First-principles data

Calculations on NbPt₂SSe₅ in P3m1, No. 156 with vdW-DF-cx yield a DOS near E_F (about ±0.2 eV) of 0.389 states/eV per atom.

Calculations on C18H10Se4 in P-1 with rVV10 yield a wavenumber of the lowest-lying optical phonon at the Brillouin zone centre (negative if imaginary) of 35.74 1/cm.

With MACE-MPA-0 (machine-learned potential), we obtain for Fe₂CoPd₃Ni₂ in R3m, No. 160 (remark: without LO-TO splitting) a highest-frequency Γ mode without LO–TO splitting of 269 1/cm.

Calculations on MoSi3C4 in Fmm2 (Aem2 order) with DFT-r2SCAN yield a DOS near E_F (about ±0.4 eV) of 0.133 states/eV per atom, a near-E_F spin polarization of 84.68 % and a largest atomic spin magnetic moment of 1.561 Bohr magnetons.

With MS-PBEl, we obtain for TaMnCo₂ in P4/mmm, No. 123 (up-up-down spin configuration) a largest atomic spin magnetic moment of 1.962 Bohr magnetons.

Calculations on AuCu₂GaS₄ in I4̄2m, No. 121 with MS-PBEl yield a V/N of 19 A^3/atom.

With DFT-HSE06, we obtain for TaNb₂MoW₁₂ in Fmmm, No. 69 (pressurized to 4 GPa) a calculated band-gap energy of 0.0 eV.

Calculations on Cd₃Zn₂STe₄ in Cm, No. 8 with PET-OMat-S (machine-learned potential) (remark: without LO-TO splitting) yield a highest-frequency Γ mode without LO–TO splitting of 265 1/cm.

With DFT-r2SCAN, we obtain for Au₃POSe₃ in Cm, No. 8 a V/N of 25 A^3/atom.

With HSE06@PBE, we obtain for LuF3 in Pm-3m (+1.2% uniaxial strain along [001]) a calculated min. direct gap of 9.502 eV.

With DFT-PBEsol, we obtain for TaMnNi₆ in P4/mmm, No. 123 a single-crystal elastic constant C44 of 143.8 GPa, a Poisson's ratio from the Hill-averaged bulk and shear moduli of 0.292, a polycrystalline longitudinal sound velocity of 5.869 km/s, a S-wave velocity of the polycrystalline material of 3.181 km/s and a θ_D from elastic constants of 469.7 K.

With rev-vdW-DF2, we obtain for AsS in C2/c, No. 15 (pressurized to 3 GPa) a harmonic mean of the directional hole effective masses of 0.589 mₑ.

Measurements on Pt3Sn (Pm-3m) find a volume of 16.00 Å³/atom (diffraction). Calculations on Pt₃Sn in Fm3̄m, No. 225 with DFT-r2SCAN yield a V/N of 17 A^3/atom.

Calculations on In₂Al₄P₅Sb in P3m1, No. 156 (under biaxial strain of +1.5% in the (101̄0) plane, other dimensions fixed) with DFT-HSE06 yield a calculated min. direct gap of 1.095 eV, an E(ε) − E(0) of 5.886 meV per atom and a ⟨σ_∥⟩ (tension positive) of 2.603 GPa.

Calculations on Co2PdPtNi5 in P-1 (P-1 order with 0% unlike pairs) with PET-OMat-S (machine-learned potential) yield an E_f of 0.0 eV/atom.

Experimentally, Sn2S3 (ottemannite, Pnma) has a density of 4.806 g/cm³ (calculated from X-ray cell). Calculations on Sn₂S₃ in R3̄, No. 148 with r2SCAN+rVV10 yield a ρ_calc of 4.438 g/cc, an average nearest-neighbor distance ⟨d_NN⟩ of 2.584 angstrom, a cell length a of 6.565 angstrom, a lattice parameter c of 20.06 angstrom and an average Sn-site bond length (first coordination sphere) of 2.602 angstrom.

With MACE-MPA-0 (machine-learned potential), we obtain for Li₃AgI₄ in Pc, No. 7 a bulk modulus K of 15 GPa.

Calculations on MoRh₂Al₃ in P4/mmm, No. 123 with PET-OMat-S (machine-learned potential) yield a wavenumber of the lowest-lying optical phonon at the Brillouin zone centre (negative if imaginary) of 110.2 1/cm.

With rVV10, we obtain for C₁₄H₁₀B₂Cl₄O₄ in P1̄, No. 2 (remark: doubtful) a harmonic mean of the directional hole effective masses of 3.280 mₑ.

With DFT-r2SCAN, we obtain for Sr₂SnPbO₆ in C2/m, No. 12 an average electron effective mass of 0.39 mₑ.

Calculations on Ge₇Si in P4̄m2, No. 115 with GFN1-xTB (tight binding) yield a V/N of 24 A^3/atom.

With DD-r2SCANH, we obtain for Ba₂NbIrO₆ in Fm3̄m, No. 225 a calculated band-gap energy of 2.8 eV.

With DFT-r2SCAN, we obtain for Sr₃Cr₂N₈ in R3̄m, No. 166 (at the lattice parameters of Sr₃Cr₂O₈) an average nearest-neighbor distance ⟨d_NN⟩ of 1.896 angstrom and an average N-site bond length (first coordination sphere) of 1.707 angstrom.

Calculations on Y₄Sb₃S in Pmm2, No. 25 with PET-OMAD-S (machine-learned potential) yield a bulk modulus K of 65 GPa.